DFT results

Calculations on NaSbTe2 in R-3m with DFT-r2SCAN yield an ion-clamped dielectric constant of 14.02, a wavenumber of the lowest optical phonon at the Γ point of 59 cm^-1, a highest optical phonon frequency for q → 0 including the nonanalytic term of 176 cm^-1 and a mean infrared-active phonon frequency of 60 cm^-1.
With DFT-r2SCAN, we obtain for HgPbSeCl2 in Cmcm an ion-clamped dielectric constant of 6.18, a wavenumber of the lowest optical phonon at the Γ point of 16 cm^-1, a highest optical phonon frequency for q → 0 including the nonanalytic term of 256 cm^-1 and a mean infrared-active phonon frequency of 44 cm^-1.
Calculations on TaLi2SbO6 in P2/c with DFT-r2SCAN yield an ion-clamped dielectric constant of 3.83, a wavenumber of the lowest optical phonon at the Γ point of 45 cm^-1, a highest optical phonon frequency for q → 0 including the nonanalytic term of 837 cm^-1, a lowest polar phonon frequency of 77 cm^-1 and a static birefringence Δn(0) of 1.95.
With DFT-r2SCAN, we obtain for BaCu2Te2 in Pnma an ion-clamped dielectric constant of 10.33, a wavenumber of the lowest optical phonon at the Γ point of 19 cm^-1 and a highest optical phonon frequency for q → 0 including the nonanalytic term of 167 cm^-1.
With DFT-r2SCAN, we obtain for RbVTeO6 in Ima2 an ion-clamped dielectric constant of 4.42.
Calculations on Te7O12F4 in P1 with DFT-r2SCAN yield an ion-clamped dielectric constant of 4.08, a wavenumber of the lowest optical phonon at the Γ point of 28 cm^-1, a highest optical phonon frequency for q → 0 including the nonanalytic term of 824 cm^-1 and a smallest principal static dielectric constant of 11.89.
Calculations on Li2KBAs2 in I4/mmm with DFT-r2SCAN yield an ion-clamped dielectric constant of 5.66.
Calculations on alpha-tin(II) sulfide in Pnma with DFT-r2SCAN yield an ion-clamped dielectric constant of 12.73. Measurements on it find an electronic permittivity of 19 (single crystal, along b, 300 K, oscillator fit to polarised far-infrared reflectivity).
With DFT-r2SCAN, we obtain for monoclinic samarium dititanate an ion-clamped dielectric constant of 5.04, a wavenumber of the lowest optical phonon at the Γ point of 63 cm^-1, a highest optical phonon frequency for q → 0 including the nonanalytic term of 849 cm^-1 and a mean infrared-active phonon frequency of 155 cm^-1.
Calculations on cubic caesium tantalate with DFT-r2SCAN yield an ion-clamped dielectric constant of 5.70, a wavenumber of the softest optical phonon of -277 cm^-1, a highest optical phonon frequency for q → 0 including the nonanalytic term of 613 cm^-1, a maximum refractive index n over all polarization directions of 2.39 and a maximum principal-axis Born charge Z* for Ta of 8.85 e.
With DFT-r2SCAN, we obtain for PbBaCl4 in P21/m an ion-clamped dielectric constant of 3.86.
With DFT-r2SCAN, we obtain for Pb2BaI6 in P-31m an ion-clamped dielectric constant of 4.61.
Calculations on InC2N3 in Ama2 with DFT-r2SCAN yield an ion-clamped dielectric constant of 4.73.
With DFT-r2SCAN, we obtain for CdLa2O2Se2 in P42/nmc an ion-clamped dielectric constant of 5.93, a wavenumber of the softest optical phonon of 31 cm^-1 and a frequency of the highest phonon mode of 536 cm^-1.
With DFT-r2SCAN, we obtain for RbPd2Se3 in R-3m an ion-clamped dielectric constant of 10.35.
With DFT-r2SCAN, we obtain for AuSCl in P21/c an ion-clamped dielectric constant of 7.12.